Simulation summary

Sc<sub>2</sub>PtIn (No. 123); DFT-r2SCAN; V/N 20.2 Å^3/atom
Cs<sub>2</sub>Pd<sub>3</sub>Se<sub>4</sub> (No. 69); r²SCANh; V/N 29.4 Å^3/atom
Ni<sub>25</sub>Si<sub>9</sub> (No. 147); DFT-r2SCAN; V/N 10.6 Å^3/atom
Ti<sub>5</sub>Hg<sub>3</sub>B<sub>4</sub>CN (No. 156), NM calculation; DFT-r2SCAN; V/N 12.5 Å^3/atom
SbSe2 (C2/m); r²SCAN+rVV10; V/N 26.7 Å^3/atom
Ru7RhPt2 (R3m); DFT-r2SCAN; V/N 13.9 Å^3/atom
rutile-type PdF<sub>2</sub>; DFT-HSE06; V/N 14.2 Å^3/atom; vs experiment: volume = 13.64 Å³/atom (diffraction)
Hf<sub>3</sub>N<sub>4</sub> (No. 139); DFT-r2SCAN; V/N 12.6 Å^3/atom; vs experiment: Hf3N4 (I-43d): volume = 10.75 Å³/atom (diffraction)
CaGe(BO<sub>3</sub>)<sub>2</sub> (No. 148); DFT-r2SCAN; V/N 10.0 Å^3/atom
BeAl<sub>2</sub>SiC<sub>3</sub> (No. 160); DFT-r2SCAN; V/N 10.1 Å^3/atom
Sr<sub>2</sub>AgAsI<sub>2</sub> (No. 194); r²SCANh; V/N 35.5 Å^3/atom
CuMgZnInTe4 (I-4); r²SCAN+rVV10; V/N 30.2 Å^3/atom
CaNiGa (No. 129); DFT-r2SCAN; V/N 19.8 Å^3/atom
TiNbIrPtB<sub>5</sub> (No. 164), NM calculation; DFT-r2SCAN; V/N 10.4 Å^3/atom
BeNiAl<sub>4</sub>O<sub>8</sub> (No. 166); r²SCAN+U; V/N 8.8 Å^3/atom
NaBa3Hf3O8F3 (P4/nmm), no spin; r²SCAN+rVV10; V/N 14.5 Å^3/atom